Simulation summary

Crystal; Symmetry; Functional; Mean atomic volume [Å3/atom]; measured
tetragonal Mg8TiHg7; P4/mmm, tetragonal; DFT-r2SCAN; 20.2; -
monoclinic Mg4CdIn4Ga2O8(PO4)4; C2/m, monoclinic; r²SCAN+rVV10; 11.1; -
chalcopyrite MgSiAs2; I-42d, tetragonal; r²SCAN+rVV10; 23.2; -
tetragonal CaWO4; I41/a, tetragonal; SCAN; 12.9; volume 13.03 Å³/atom (diffraction)
orthorhombic MoReIr2; Pmm2, orthorhombic; DFT-r2SCAN; 14.5; -
hexagonal Sc2B2Cl; P63/mmc, hexagonal; DFT-r2SCAN; 13.1; -
tetragonal RePt4; I4/m, tetragonal; DFT-r2SCAN; 15.0; -
monoclinic Ca16Si3Sb2Te7; Pm, monoclinic; r²SCAN+rVV10; 31.3; -